Simulation summary

[PBEsol+D4] rhombohedral CsRbH2 [R3m, No. 160]: K_0 = 12 GPa
[GGA-PBEsol] rhombohedral BaIrNiAu [R3m, No. 160]: E_f = -0.1 eV/atom
[r²SCAN] sinoite (Si2N2O), -1.5% biaxial strain in the (010) plane (remark: without LO-TO splitting): top zone-centre optical mode = 1103 cm⁻¹
[r2SCAN+rVV10] tetragonal SnGeO2 [P4/nmm, No. 129], +1% uniaxial strain along [100]: E_strain = 0.064 meV per atom, longitudinal stress in uniaxial tension (+) or compression (−) = 0.136 GPa
[PET-OMAD-S (machine-learned potential)] rhombohedral Ga3Al5As4P4 [R3m, No. 160]: atomic volume = 22 Å³ per atom
[PBE0] hexagonal LiO [P6_3/mmc, No. 194], +3% shear strain between [0001] and [11-20]: calculated lowest direct bandgap = 5.130 eV; vs lab value: unstrained LiO (P63/mmc): optical gap = 3.0 eV (powder, 295 K, UV/Vis diffuse reflectance)
[MS1] orthorhombic W2Cr3Mo [Amm2, No. 38]: atomic volume = 14 Å³ per atom
[GGA-PBEsol] rhombohedral Y2OSeF2 [R-3m, No. 166] (remark: without LO-TO splitting): top zone-centre optical mode = 541 cm⁻¹